Simulation summary

Q: What does PET-OMat-S (machine-learned potential) give for KCoO₄ (I4₁/a, no. 88)?
A: The wavenumber of the lowest-lying optical phonon at the Brillouin zone centre (negative if imaginary) is 12.77 cm⁻¹.

Q: What does MACE-MPA-0 (machine-learned potential) give for Ta3Mn3Sn2 (P-6m2)?
A: The G_Hill is 33.87 GPa, the Hill-averaged Young's modulus is 91.92 GPa, the second-order elastic constant C11 is 171.6 GPa, the second-order elastic constant C12 is 107.2 GPa, the second-order elastic constant C13 is 61.45 GPa and the second-order elastic constant C33 is 167.2 GPa.

Q: What does LDA give for CdZnSSe (P3m1, no. 156)?
A: The volume per atom is 22.9 A^3/atom.

Q: What does r²SCAN give for TiTa2NbN4 (P2/m) (at 6 GPa)?
A: The distance from Ta to its farthest first-shell neighbor is 2.205 angstrom and the ΔV/V_0 is -1.767 %.

Task: estimate the GGA-PBEsol result for Ba₂ZrTiO₆ (P4mm, no. 99) (biaxially strained by -1.5% in the (001) plane).
Answer: (001) out-of-plane strain 1.284 %

Task: estimate the GGA-PBE result for silver iodide (Fm3̄m, no. 225) (remark: without LO-TO splitting).
Answer: highest optical phonon frequency at Γ 49 cm⁻¹
When AgI (P63mc) is measured, the highest zone-centre phonon is 112 cm⁻¹ (nanostructure, Raman scattering).

Q: What does r²SCAN give for HfP₂S₆ (Fdd2, no. 43) ((001) biaxial strain, ε_∥ = +1%, ε_⊥ = 0)?
A: The average nearest-neighbor distance is 2.078 angstrom, the shortest center-to-vertex distance in the S coordination polyhedron is 2.013 angstrom and the distance from S to its farthest first-shell neighbor is 2.033 angstrom.

Q: What does GFN1-xTB (tight binding) give for Pd (I4/mmm)?
A: The volume per atom is 15.8 A^3/atom.
When Pd (Fm-3m) is measured, the volume is 14.75 Å³/atom (diffraction).

Task: estimate the r²SCAN result for an isolated sheet of WSSe (remark: doubtful).
Answer: VBM depth below vacuum 5.29 eV

Task: estimate the HSE06@PBE result for GeSiO4 (P21/c).
Answer: calculated minimum vertical band gap 4.558 eV

Q: What does LDA give for IrPb (Pm3̄m, no. 221) (remark: doubtful: it includes the strain energy of another functional's geometry)?
A: The ΔE relative to P6/mmm is 296.8 meV per atom.

Task: estimate the PBE+D4 result for rock-salt bismuth monoselenide (at a pressure of 3 GPa).
Answer: volume per atom 26.8 A^3/atom
Experiment gives BiSe (Fm-3m) at ambient pressure a volume of 26.87 Å³/atom (diffraction).